DFT results

Calculations on MnP2 (P6/mmm) with vdW-DF (remark: not the ground state) yield a net magnetic moment μ of 0.00 μB per atom. Calculations on CdAs2 (cadmium diarsenide) (I4_122, No. 98) (-2.4% uniaxial strain along [110]) with DFT-r2SCAN (remark: without LO-TO splitting) yield a highest optical phonon frequency at Γ of 258 cm^-1. With HSE03, we obtain for NiRhSi4 (P4/mmm, No. 123) (remark: doubtful: it includes the strain energy of another functional's geometry) a mixing energy relative to NiSi2 and RhSi2 in the Fm-3m structure of -37.47 meV atom⁻¹. Calculations on beta-SrCN2 (R-3m) with DFT-PBEsol (remark: doubtful) yield a mean κ_lat (T = 300 K) of 7.373 W m-1 K-1, a lattice contribution to the thermal conductivity normal to the c axis at room temperature of 7.101 W m-1 K-1, a lattice thermal conductivity in the c direction at room temperature of 7.916 W m-1 K-1 and an average κL at room temperature (isotopically pure) of 7.393 W m-1 K-1. Calculations on FrYSe2 (R-3m, No. 166) (-0.8% uniaxial strain along [11-20]) with mBEEF yield a calculated direct gap Eg,dir of 2.941 eV. Calculations on AgLaSn (P6_3/mmc, No. 194) with DFT-PBEsol yield a cell volume per atom of 25.9 Å³ per atom. Calculations on In3Ge (I4/mmm) with optB88-vdW yield a calculated bandgap of 0.00 eV. With PET-OMAD-S+D3(BJ) (machine-learned potential), we obtain for Mg3STe2 (P-3m1, No. 164) (+2% biaxial strain in the (10-10) plane) (remark: without LO-TO splitting) a highest optical phonon frequency at Γ of 295 cm^-1. Calculations on HfSn2S5Se (Cm, No. 8) (-4.5% uniaxial strain along [001]) with r2SCAN+D3(BJ) (remark: without LO-TO splitting) yield a highest optical phonon frequency at Γ of 335 cm^-1. With DFT-PBEsol, we obtain for CuCrSe2 (copper chromium diselenide) (R3m, No. 160) (at 15 GPa) a cell volume per atom of 15.9 Å³ per atom. Experimentally, CuCrSe2 (R3m) at ambient pressure has a volume of 18.89 Å³/atom (diffraction). Calculations on LaIrAl3 (I4mm) with N12 yield a DOS within ~0.2 eV of EF of 0.620 states/eV per atom. With DFT-r2SCAN, we obtain for Zn2STe (P-4m2, No. 115) (-1.6% uniaxial strain along [001]) a calculated bandgap of 1.46 eV. Experimentally, unstrained ZnS0.5Te0.5 (alloy) has a band gap of 2.36 eV.